DFT results

compound  space group  system  functional  result  experimental value
Mg3ZnO4  Cm  -  r2SCAN  bulk elastic modulus 130 GPa  -
LaRhIn  P-62m  -  r2SCAN  number of electrons in occupied 5d states per La atom 2.1; band center ε_5d − EF of occupied La states -2.25 eV; number of electrons in occupied 4f states per La atom 0.2; band center ε_4f − EF of occupied La states -1.56 eV; number of electrons in occupied 4d states per Rh atom 8.4; band center ε_4d − EF of occupied Rh states -2.10 eV  -
KVNiAs2  I-4m2  -  r2SCAN  calculated minimum direct energy gap 0.23 eV  -
RbNpS2  R-3m  -  r2SCAN+rVV10  S quadrupolar coupling magnitude 0.311 MHz; highest-frequency S NQR line 0.156 MHz  -
Sc2Mn3Co  Cmcm  -  r2SCAN  average atomic basin volume of scandium from Bader analysis 11.7 Å³; average atomic basin volume of manganese from Bader analysis 17.3 Å³; average atomic basin volume of cobalt from Bader analysis 18.8 Å³  -
Y5As4Te  C2/m  -  r2SCAN+rVV10  ħω_p (intraband, unscreened) 3.34 eV; smallest principal Drude plasma energy ħω_p 3.14 eV; energy of the lowest-lying plasmon 1.04 eV; spectral width of the transmission window above the plasmon 0.45 eV; αs (opaque sample) 64 %; light transmittance τv of a 10 nm layer 43 %  -
Ni4AuN  C2/c  -  r2SCAN  interband part of Im ε(ω) at a photon energy of 0.5 eV 86; interband part of Im ε(ω) at a photon energy of 0.75 eV 63; interband part of Im ε(ω) at a photon energy of 1 eV 42; interband part of Im ε(ω) at a photon energy of 1.25 eV 30; interband part of Im ε(ω) at a photon energy of 1.5 eV 25; interband part of Im ε(ω) at a photon energy of 2 eV 18  -
Fr2Rb2OAt2  I4/mmm  -  r2SCAN+rVV10 shifted to the HSE06 gap  calculated optical absorption onset relative to Eg 0.19 eV; photon energy at which the direct absorption coefficient reaches 10 μm⁻¹ 4.33 eV; optical absorption coefficient for vertical transitions at a wavelength of 589 nm 1.3 per μm; ideal solar cell efficiency for a 0.5 μm thick absorber with direct absorption only 18.2 %  -
YMoFe11  Imm2  -  r2SCAN  number of electrons in occupied 4d states per Y atom 2.4; band center ε_4d − EF of occupied Y states -2.30 eV; number of electrons in occupied 4d states per Mo atom 5.4; band center ε_4d − EF of occupied Mo states -2.84 eV; number of electrons in occupied 3d states per Fe atom 6.7; band center ε_3d − EF of occupied Fe states -2.49 eV  -
Y2Pt4In3Sn  P-4m2  -  r2SCAN  intraband plasma frequency 4.02 eV; Fermi velocity vF (rms) 6.36 ×10⁵ m/s; interconnect figure of merit ρλ 19.9 ×10⁻¹⁶ Ω m²; smallest principal plasma frequency 2.57 eV; maximum Drude plasma frequency 4.57 eV; ρλ product along the best axis 15.2 ×10⁻¹⁶ Ω m²  -
Y2ThRu3  P-3m1  -  r2SCAN  ħω_p (intraband, unscreened) 4.98 eV; smallest principal Drude plasma energy ħω_p 4.65 eV; energy of the lowest-lying plasmon 11.74 eV; αs (opaque sample) 44 %; light transmittance τv of a 10 nm layer 30 %; width of the photon-energy range with hyperbolic dispersion 0.00 eV  -
Na4Zr2Si3O12  R-3c  -  r2SCAN  density 3.39 g cm⁻³  -
Fr2LiGdI6  Fm-3m  -  r2SCAN+rVV10  spontaneous magnetization 0.19 T  -
V2W3Cr2  R-3m  -  r2SCAN  EFG tensor eigenvalue Vzz for V 0.53 ×10²¹ V/m²; V quadrupolar asymmetry parameter ηQ 0.00; V quadrupolar coupling magnitude 0.671 MHz; highest-frequency V NQR line 0.144 MHz; EFG tensor eigenvalue Vzz for Cr 0.57 ×10²¹ V/m²; Cr quadrupolar asymmetry parameter ηQ 0.00  -
C24H16Cu2FeI4N8  P-1  -  r2SCAN+rVV10  avg. Bader charge (Cu) 0.65 e; avg. Bader charge (Fe) 1.40 e; avg. Bader charge (C) 0.25 e; avg. Bader charge (N) -1.37 e; avg. Bader charge (H) 0.10 e; avg. Bader charge (I) 0.15 e  -
NiCu  Cmmm  -  r2SCAN  Ni 3d partial density of states at the Fermi level per eV per Ni atom 0.93; Cu 3d partial density of states at the Fermi level per eV per Cu atom 0.11  -
Sr2CuO2I2  I4/mmm  -  r2SCAN  AFM–PM transition temperature TN 185 K; magnetic ordering temperature in the mean-field approximation 381 K; Weiss temperature θW -263 K; magnon energy bandwidth 433 meV; spin-wave velocity along the fastest direction 140 km/s  -
monoclinic germanium monophosphide  -  -  HSE06  calculated minimum direct energy gap 1.34 eV; calculated electronic band gap Eg with SOC included 1.11 eV  band gap 0.9 eV
ordered NaSe0.5S0.5  P-6m2  -  r2SCAN  EFG tensor eigenvalue Vzz for Se 62.9 ×10²¹ V/m²; Se quadrupolar asymmetry parameter ηQ 0.00; EFG tensor eigenvalue Vzz for S 27.8 ×10²¹ V/m²; S quadrupolar asymmetry parameter ηQ 0.00; S quadrupolar coupling magnitude 46.7 MHz; highest-frequency S NQR line 23.4 MHz  -
Co4Ni3  Immm  -  r2SCAN  average atomic basin volume of cobalt from Bader analysis 10.5 Å³; average atomic basin volume of nickel from Bader analysis 10.8 Å³  -
TaMnPt6  P4/mmm  -  r2SCAN  cell volume per atom 15.3 Å³/atom  -
BiSb3Te6  R-3m  121Sb Mössbauer resonance  r2SCAN+rVV10  Sb isomer shift δ (vs. InSb) -6.14 mm/s; eQV_zz(Sb) -0.25 mm/s; EFG tensor eigenvalue Vzz for Sb 0.56 ×10²¹ V/m²; Sb quadrupolar asymmetry parameter ηQ 0.63  -
Li2PaTaO6  P21/c  -  HSE06  calculated band gap 4.89 eV  -
strontium magnesium tetrafluoride  P2_1/c  -  r2SCAN  effective mass of holes in the c direction 1.6 m₀  -